First-principles data

formula & symmetry & system & functional & remark & result & experimental value \\
\hline
WS2 & - & sheet, +4.8% biaxial strain in its plane & GFN1-xTB (tight binding) & - & ΔE vs. the undeformed cell 54.63 meV/atom; mean in-plane 2D stress (positive = tensile) 5.612 N/m & - \\
Zr$_3$GeO$_8$ & Pmmm & +3% uniaxial deformation along [010], cell otherwise fixed & LAK & - & directionally averaged hole effective mass (harmonic mean) 2.197 mₑ; ΔE vs. the undeformed cell 13.01 meV/atom; axial stress under uniaxial loading (tensile positive) 11.26 GPa & - \\
ordered Si$_{0.5}$Ge$_{0.5}$ & P2$_1$/m & (001)-plane biaxial strain: +2.4%, cell clamped out of plane & CHGNet 0.3.0 (machine-learned potential) & without LO-TO splitting & highest-frequency Γ mode without LO–TO splitting 366 1/cm & Si0.5Ge0.5 (diamond-type random alloy, Fd-3m): highest zone-centre phonon = 490 cm⁻¹ (film, 300 K, Raman scattering) \\
GaAl$_5$P$_3$Sb$_3$ & Cm & - & DFT (LDA) & - & lowest zone-center optical phonon frequency (negative if imaginary) 43.97 1/cm & - \\